Simulation summary

We ran PBEsol on orthorhombic Ni2Si (#62) and found that its DOS near EF (about ±0.4 eV) is 0.415 states/eV per atom.

We ran PBEsol on the orthorhombic PdPtS2 (110) surface (#25) (6.0 Å film) and found that its work function is 5.47 eV.

We ran revPBE on the monoclinic ordered In0.75Al0.25P (010) surface (#8) (8.3 Å film) and found that its electron affinity (EA) is 3.70 eV.

We ran PBE0@PBE on NaCl-type RbBr and found that its calculated band-gap energy is 6.17 eV. As measured, it has an optical gap of 6.6 eV (lowest absorption peak).

We ran LDA on Bi(Sn) in orthorhombic HfSnO4 (#31) (1 in 4) and found that its ΔE_sub is 2.87 eV.

When rhombohedral TaTiB2 (#166) is calculated with SevenNet-l3i5 (machine-learned potential), the atomic volume is 11.9 Å3/atom.

When V(W) (q = 0) (next to 3 S and 3 Te) in trigonal ordered WS0.5Se0.5Te (#156) (24-atom cell) is calculated with r2SCAN+rVV10, the average outward breathing displacement of the defect's nearest neighbours is 0.003 Å and the maximum displacement of a host atom from its unrelaxed position is 0.362 Å.

When As(i) (q = 0) in hexagonal MoAs (#194) (32-atom cell, Mo-rich) is calculated with PBEsol (remark: doubtful), the formation energy E_f is 6.18 eV.

When V(Al) (q = 0) in rhombohedral ordered Sc0.75Al0.25N (#166) (32-atom cell) is calculated with LDA (remark: doubtful), the total spin magnetic moment of the cell is 0.312 μB and the largest atomic spin magnetic moment is 0.035 μB.

We ran PW91 on the rhombohedral ordered Ba0.5Ca0.5F2 (11-20) surface (#166) (6.2 Å film) and found that its electron affinity (EA) is 1.06 eV.

We ran PET-OMAD-S (machine-learned potential) on the (11-20) surface of Ge2SiC (R3m) (8.8 Å film) and found that its surface energy σ is 0.86 J/m^2.

When monoclinic LuScTa2O8 (#5) is calculated with PBE, the unit-cell edge length a is 6.873 Å, the unit cell dimension b is 10.85 Å and the length of lattice vector c is 5.012 Å.

We ran LDA on a (101) surface slab of NiCu (about 8 Å thick ({111} on the underlying cubic axes), with Ag for the outermost Cu) and found that its average nearest-neighbor distance is 2.417 Å, its z_max − z_min of the atomic positions is 7.438 Å and its dNN between a substituted site and the rest of the film is 2.594 Å.

We ran PBEsol on Mn substituting for Sc in a sheet of ScBiSb2Se6 (1 in 4) (remark: doubtful) and found that its ionization potential (IP) is 5.61 eV.

We ran HSE06 on an atomically thin sheet of Si3H (with Cl for the outermost H) and found that its calculated band-gap energy is 1.63 eV.

We ran SevenNet-l3i5 (machine-learned potential) on tetragonal PbSnTe2 (#123) and found that its formation energy from the elements is -0.35 eV per atom.

We ran MACE-MPA-0 (machine-learned potential) on the monoclinic ordered PtGe0.5Si0.5 (010) surface (#11) (7.3 Å film) and found that its surface energy σ is 1.21 J/m^2.

When the rhombohedral GeSiCSn (11-20) surface (#160) (5.6 Å film) is calculated with PBEsol, the DOS near EF (about ±0.2 eV) is 0.439 states/eV per atom.

When the trigonal PbAl2HfO6 (11-20) surface (#164) (3.5 Å film) is calculated with HSE06, the electron affinity (EA) is 2.24 eV.

When fcc Ca is calculated with r2SCAN, the atomic volume is 43.3 Å3/atom. When it is measured, the volume is 43.93 Å³/atom (298 K, diffraction).

We ran LDA on trigonal Pd2Si (#157) and found that its unit-cell edge length a is 6.415 Å and its length of lattice vector c is 3.424 Å.

We ran r2SCAN on the orthorhombic MnAs (001) surface (#62) (11.9 Å film) (remark: doubtful: it includes the strain energy of another functional's geometry) and found that its surface energy σ is 0.77 J/m^2.

We ran PBE on V(Si) (q = 0) (site 1 of 4) in orthorhombic Ti3IrSi4 (#26) (32-atom cell, from the pure elements) and found that its formation energy E_f is 1.17 eV.

We ran PBEsol on monoclinic PtPdSi (#12) and found that its formation energy from the elements is -0.72 eV per atom.

We ran PBE on tetragonal Cu2ZrPd (#123) (remark: doubtful: it includes the strain energy of another functional's geometry) and found that its CuZr–CuPd mixing energy (Pm-3m endmembers as reference) is -18.72 meV atom⁻¹.

When Si substituting for C (next to 4 Nb and 2 Ta) in Ta3Nb3C2N4 (Cm) (25% Si) is calculated with r2SCAN, the DOS near EF (about ±0.4 eV) is 0.355 states/eV per atom.

When In(Si) in 3C-SiC (#216) (1 in 16) is calculated with PBE (remark: doubtful: it includes the strain energy of another functional's geometry), the ΔE_sub is 4.29 eV.

When tetragonal SnTe2 (#141) is calculated with PBEsol, the unit-cell edge length a is 8.019 Å and the length of lattice vector c is 11.34 Å.

We ran PBE on a neutral O vacancy (site 1 of 2) in HfZrGe2O8 (I-4) (24-atom cell, from the pure elements) and found that its formation energy E_f is 3.78 eV.

We ran PET-MAD-S 1.6 (machine-learned potential) on N(i) (q = 0) in rhombohedral AlCu (#166) (32-atom cell, Al-rich) and found that its formation energy E_f is 0.35 eV.

We ran PBEsol on the (111) surface of Al3Ag (Pm-3m) (11.6 Å film) and found that its average nearest-neighbor distance is 2.836 Å, its vertical distance between the film's topmost and bottommost nuclei is 9.474 Å and its closest atom–atom distance is 2.822 Å.

When tetragonal Mn2CdSi (#123) is calculated with RPBE, the DOS near EF (about ±0.2 eV) is 0.554 states/eV per atom, the avg. Fermi velocity vF is 3.765 10⁵ m/s, the spin polarization ratio near the Fermi energy is -39.64 % and the largest atomic spin magnetic moment is 2.318 μB.